cubic perovskite MoBaO3, (001)-plane biaxial strain: +3.6% | PET-MAD-S 1.6 (machine-learned potential) | strain energy: 30.93 meV/atom | average in-plane stress (σxx + σyy)/2 (tensile > 0): 9.832 GPa
aluminum oxide (Al2O3) [R3m, No. 160], (0001)-plane biaxial strain: -1.5% | DFT (PBEsol) (remark: without LO-TO splitting) | maximum zone-center phonon frequency (no LO-TO splitting): 912 cm⁻¹ [experiment: unstrained Al2O3 (corundum, R-3c): highest zone-centre phonon = 751 cm⁻¹ (ceramic, Raman backscattering)]
platinum antimonide (PtSb2) [Fm-3m, No. 225] | HSE06 hybrid DFT | volume: 23.7 Å³/atom [experiment: PtSb2 (Pa-3): volume = 22.28 Å³/atom (diffraction)]
MoAlOCl4 [C2/m] | r2SCAN meta-GGA (remark: doubtful: it includes the strain energy of another functional's geometry) | formation enthalpy: -1.34 eV per atom
rubidium potassium selenide (Rb3KSe2) [P-4m2, No. 115] | DFT-LDA | volume: 38.3 Å³/atom
scandium zinc germanide (ScZn2Ge) [P4/mmm, No. 123] | HSE06 hybrid DFT | single-crystal elastic constant C13: 42.48 GPa | single-crystal elastic constant C33: 133.6 GPa | single-crystal elastic constant C44: 62.57 GPa | Poisson's ratio (Hill): 0.215 | longitudinal acoustic velocity (polycrystalline average): 5.144 km s⁻¹ | transverse acoustic velocity vT in polycrystalline form: 3.100 km s⁻¹
MgBeCu2F8 [P-1] | HSE06 hybrid DFT (remark: doubtful: the cell and its end members may not have kept one structure) | mixing energy relative to MgCuF4 and BeCuF4 in the P21/c structure: 9.009 meV/atom
SnGePAs [R3m, No. 160] | DFT-LDA (remark: doubtful: it includes the strain energy of another functional's geometry) | formation enthalpy: 0.14 eV per atom